crystal  space group  case  functional  remark  result  expt.
potassium gallium cobalt oxide (K$_2$GaCoO$_4$)  Pm, #6  on the lattice of K2AuCoO4  r²SCAN  -  highest zone-centre vibration of the computed cell 648.0 cm⁻¹; largest spin moment on one atom 1.743 μB  -
magnesium copper boride (Mg$_2$Cu$_6$B)  Fm-3m, #225  -  HSE  -  theoretical band gap 0.00 eV  -
strontium ruthenium zinc oxide (Sr$_2$RuZnO$_6$)  C2/m, #12  -  BLYP+U  -  magnetic moment 0.20 μB/atom  -
ZrTi2Al4  I4/mmm  -  HSE  -  bulk modulus 119 GPa  -
rock-salt TiC  Fm-3m  +2% uniaxial strain along [111]  MEAM (force field)  -  lowest optical phonon at the zone centre (negative if imaginary) 689.7 cm⁻¹  -
Cs2La2ZnCdSe6  Amm2  -  GGA-PBEsol  -  theoretical band gap 2.08 eV  -
calcium indium oxide (CaIn$_2$O$_4$)  Cmcm, #63  +1.5% biaxial strain in the (100) plane  BLYP  -  volume 14.1 Å³/atom  -
gold gallium aluminum antimonide (Au$_3$GaAlSb$_5$)  R3m, #160  on the lattice of In3GaAlSb5  HSE  -  density of states within about 0.2 eV of the Fermi level 0.503 states/eV per atom  -
BaZnOSe  P3m1, #156  -  r²SCAN  doubtful  hole mass (harmonic mean over directions) 0.402 m_e  -
zinc yttrium scandium nitride (ZnY$_2$ScN)  P4/mmm, #123  -  r2SCAN+D3(BJ)-ATM  -  volume 19.9 Å³/atom  -
V6N  P-31m  on the lattice of Ti6N  r²SCAN  -  density of states within about 0.2 eV of the Fermi level 1.562 states/eV per atom  -
cesium cadmium antimonide (CsCdSb)  P6$_3$/mmc, #194  -  HSE  -  volume 41.1 Å³/atom  -
silver magnesium gallium oxide (AgMg$_2$GaO$_4$)  I-42m, #121  -  optPBE-vdW  -  volume 13.1 Å³/atom  -
CuCd$_2$As$_2$O$_8$  P-1, #2  -  r²SCAN  doubtful  electron effective mass 4.70 m_e  -
CaYSeS  R3m, #160  -  optPBE-vdW  -  lowest optical phonon at the zone centre (negative if imaginary) 149.5 cm⁻¹  -
ordered BeTe$_{0.75}$Se$_{0.25}$  Amm2, #38  -  RS-DDH  -  theoretical band gap 2.79 eV  -
strontium zinc fluoride (SrZn$_2$F$_6$)  P-31m, #162  +2% uniaxial strain along [1-100], other dimensions held  PET-MAD-S 1.6 (machine-learned potential)  -  energy relative to the unstrained cell 2.048 meV/atom; uniaxial stress, positive in tension 2.260 GPa  -
intermetallic VPd$_2$Au  Fmmm, #69  -  PET-OMat-S (machine-learned potential)  -  volume 15.4 Å³/atom  -
L10 FePt  P4/mmm  -  GGA-PBEsol  -  volume 13.4 Å³/atom  volume = 13.70 Å³/atom (diffraction)
intermetallic Cr$_2$IrAu$_5$  I4/mmm, #139  -  MACE-MPA-0 (machine-learned potential)  -  volume 16.8 Å³/atom  -
intermetallic Mg$_4$Al  Immm, #71  -  SevenNet-l3i5 (machine-learned potential)  -  volume 21.4 Å³/atom  -
ordered MoGe$_{0.25}$Si$_{1.75}$  Pmm2, #25  -  HSE  doubtful: it includes the strain energy of another functional's geometry  formation energy -0.50 eV/atom  -
Pd2In3  P-3m1  -2.4% uniaxial strain along [0001]  HSE  doubtful: the k-mesh, or the interpolation on it, may be too coarse; without LO-TO splitting  highest zone-center phonon 212 cm-1  -
Ta8Zr3Nb  C2/m  -  r²SCAN  -  volume 19.3 Å³/atom  -